Computed values

Q: What does DFT-LDA give for zinc-blende ZnSe (F-43m)?
A: The mean atomic volume is 21.7 Å^3/atom.
Experimentally, it has a volume of 22.55 Å³/atom (diffraction).

Task: estimate the PET-OMat-S (machine-learned potential) result for Cr2AlAs (P21) (+1.5% biaxial strain in the (100) plane).
Answer: mean atomic volume 14.2 Å^3/atom

Q: What does PET-OMat-S+D3(BJ) (machine-learned potential) give for Sn3Ge5 (P3m1)?
A: The mean atomic volume is 27.6 Å^3/atom.

Task: estimate the Tersoff (force field) result for ordered Si₀.₅Ge₀.₅ (Imm2) (+1% biaxial strain in the (001) plane).
Answer: mean atomic volume 21.6 Å^3/atom

Task: estimate the MACE-MPA-0+D3(BJ) (machine-learned potential) result for tantalum pentoxide (Ta₂O₅) (Cm) (+4.5% uniaxial strain along [001]).
Answer: mean atomic volume 13.3 Å^3/atom
As measured, unstrained Ta2O5 (Pmmm) has a volume of 12.73 Å³/atom (diffraction).

Q: What does MACE-MPA-0 (machine-learned potential) give for La₂Mn₃Ir₃Ge₄ (P2/m) (+1.5% biaxial strain in the (001) plane)?
A: The mean atomic volume is 18.0 Å^3/atom.

Q: What does PBE+U give for MgCdNiF6 (P-31c)?
A: The mean atomic volume is 12.8 Å^3/atom.

Q: What does GFN1-xTB (tight binding) give for Si₇Ge₄Sn₃ (Cm) (+1.2% biaxial strain in the (010) plane)?
A: The mean atomic volume is 24.8 Å^3/atom.

Task: estimate the GGA-PBEsol result for wurtzite aluminum arsenide (P6₃mc) (-2% biaxial strain in the (10-10) plane).
Answer: mean atomic volume 22.4 Å^3/atom
When unstrained AlAs (F-43m) is measured, the volume is 22.67 Å³/atom (diffraction).

Q: What does r²SCAN+rVV10 give for CrSO6 (P4mm)?
A: The mean atomic volume is 12.1 Å^3/atom.

Task: estimate the SevenNet-0 (machine-learned potential) result for VWO₅ (Amm2).
Answer: mean atomic volume 13.3 Å^3/atom

Task: estimate the r²SCAN result for ordered Zr₀.₅Ti₀.₅S₂ (P4̄m2).
Answer: mean atomic volume 19.6 Å^3/atom

Task: estimate the GGA-PBEsol result for ordered Hf₀.₂₅Zr₀.₅Ti₀.₂₅O₂ (I4̄2m) (-2% biaxial strain in the (110) plane).
Answer: mean atomic volume 10.7 Å^3/atom

Task: estimate the GGA-PBE result for Co₄NiSi₁₀ (C2/m).
Answer: mean atomic volume 12.9 Å^3/atom

Q: What does MACE-MPA-0 (machine-learned potential) give for Sb₄P₃Cl₃ (Cm)?
A: The mean atomic volume is 32.0 Å^3/atom.

Task: estimate the PBE+D3(BJ) result for ordered ZrS₀.₅Se₀.₅Te (P3m1) (+2% uniaxial strain along [1-100]).
Answer: mean atomic volume 26.3 Å^3/atom

Q: What does GGA-PBE give for ordered Ba₀.₅Ca₀.₅ZrO₃ (Amm2)?
A: The mean atomic volume is 14.7 Å^3/atom.

Q: What does GGA-PBE give for Fe₆Co₂PtNi₃ (Pm)?
A: The mean atomic volume is 11.8 Å^3/atom.

Q: What does PBE+rVV10L give for Ga3Al2Sb5 (R3m)?
A: The mean atomic volume is 29.7 Å^3/atom.

Q: What does GGA-PBE give for B2 TiRh (Pm3̄m)?
A: The mean atomic volume is 15.0 Å^3/atom.
Experiment gives TiRh (P4/mmm) a volume of 14.60 Å³/atom (diffraction).

Q: What does PET-OMat-S (machine-learned potential) give for Ga₃AlN₂AsP (Cm)?
A: The mean atomic volume is 16.3 Å^3/atom.

Task: estimate the GGA-PBEsol result for ordered In₀.₅Al₀.₅ (R3̄m).
Answer: mean atomic volume 21.2 Å^3/atom

Task: estimate the GGA-PBE result for Ca2ScNbO6 (P4/mmm).
Answer: mean atomic volume 13.2 Å^3/atom

Q: What does r²SCAN give for Cu₁₅Al₄ (P4/mmm) (+3% biaxial strain in the (001) plane)?
A: The mean atomic volume is 12.5 Å^3/atom.

Task: estimate the GGA-PBEsol result for K₄CuP₂ (R3̄m).
Answer: mean atomic volume 32.4 Å^3/atom

Q: What does DFT-LDA give for alumina (Al₂O₃) (R3m) (-0.75% biaxial strain in the (0001) plane)?
A: The mean atomic volume is 8.8 Å^3/atom.
In the lab, unstrained Al2O3 (R-3c) shows a volume of 8.49 Å³/atom (diffraction).

Q: What does GGA-PBEsol give for FeNiSi₂ (Pmn2₁)?
A: The mean atomic volume is 11.6 Å^3/atom.

Q: What does MACE-MPA-0 (machine-learned potential) give for Mn₂FeCo (Pmm2) (-1% uniaxial strain along [001])?
A: The mean atomic volume is 10.5 Å^3/atom.

Q: What does GGA-PBE give for Hf₂Si₃C₅ (R3m)?
A: The mean atomic volume is 12.7 Å^3/atom.

Task: estimate the PET-OMat-S (machine-learned potential) result for PbSrTi₂O₆ (P4mm) (+3% uniaxial strain along [110]).
Answer: mean atomic volume 12.7 Å^3/atom

Q: What does MACE-MPA-0+D3(BJ) (machine-learned potential) give for ordered InP₀.₅As₀.₅ (Pmm2)?
A: The mean atomic volume is 27.2 Å^3/atom.

Task: estimate the GGA-PBEsol result for ZrOSe (P2₁3).
Answer: mean atomic volume 16.2 Å^3/atom